Simulation summary

AuBr3 in P-1, pressure: 4.5 GPa
functional: HSE06+D3
atomic volume: 25.8 Å³ per atom
measured: AuBr3 (P21/c) at ambient pressure: volume 30.66 Å³/atom (diffraction)

InPtPd2 in P4/mmm
functional: PET-OMAD-S (machine-learned potential)
formation enthalpy: -0.43 eV per atom

Cs3RbTeHI in I4mm
functional: rMGGAC
electron effective mass m*: 0.45 mₑ

NaScPb2O6 in R3, (10-10)-plane biaxial strain: +1%, cell clamped out of plane
functional: HSE12s
calculated min. direct gap: 1.973 eV

TiWRu2 in Cmcm
functional: DFT (r2SCAN)
formation enthalpy: -0.31 eV per atom

3R-TaSe2, shear strain of +1.5% between the [1-100] and [11-20] directions
functional: rVV10
lowest zone-centre optic mode frequency (negative when imaginary): 128.6 cm⁻¹

GeSi5N8 in F-43m
functional: GW (G0W0 from r2SCAN)
calculated min. direct gap: 5.159 eV

In4PN2Sb in Pm
functional: SCAN
remark: doubtful: it includes the strain energy of another functional's geometry
formation enthalpy: 0.01 eV per atom

TiPt3 in I4/mmm
functional: PBEsol+DMFT
maximum dynamically screened moment of a d shell in the paramagnetic state: 0.009 μ_B
largest equal-time local magnetic moment of any d shell: 1.550 μ_B
QP mass enhancement: 1.034

InAl5P4As2 in P3m1
functional: r2SCAN50
calculated band gap Eg: 3.26 eV

Ba4BiTe2Br in I4/mmm
functional: r2SCAN+D4+SOC
formation enthalpy: -1.95 eV per atom

Ni2CuGa in P4/mmm
functional: optB88-vdW
remark: doubtful
⟨vF⟩: 3.880 10⁵ m/s

Ga2Al2N3P in Cmm2
functional: r2SCAN0
calculated band gap Eg: 1.81 eV

KRbRuO2Cl4 in I-4m2
functional: hybrid DFT (HSE06)
calculated band gap Eg: 3.17 eV

Pr2Cu2GeSn in P-6m2
functional: PBEsol+SOC
calculated band gap Eg: 0.00 eV

NaCaAsO4 in I-4
functional: HSE06+BSE
binding energy Eb of the lowest-energy direct exciton: 1.428 eV
n(589 nm) with excitonic effects: 1.648

Mg2CdZnSe2S2 in C2
functional: DFT (LDA)
remark: doubtful: it includes the strain energy of another functional's geometry
formation enthalpy: -1.02 eV per atom

GaAl2N3 in Imm2, pressure: 5 GPa
functional: DFT-PBEsol
atomic volume: 10.5 Å³ per atom

SnGe3 in R-3m
functional: hybrid DFT (HSE06)
formation enthalpy: 0.05 eV per atom

NbWAl in Cmcm
functional: vdW-DF2
atomic volume: 17.3 Å³ per atom

MgPb2S2Se in I4/mmm
functional: r2SCAN50
calculated min. direct gap: 3.615 eV

Al4Sb3As in R-3m, at 3 GPa
functional: hybrid DFT (HSE06)
N(E) within ~0.2 eV of EF: 0.344 states/eV per atom

GaAl2AsBi2 in P3m1
functional: DFT-PBEsol
atomic volume: 28.7 Å³ per atom

Mg2La2Ag2Si3Ge in C2
functional: r2SCAN+SOC
N(E) within ~0.4 eV of EF: 0.376 states/eV per atom
ΔH_mix relative to MgLaAgSi2 (I-4m2) and MgLaAgGe2 (I-4m2): 0.980 meV atom⁻¹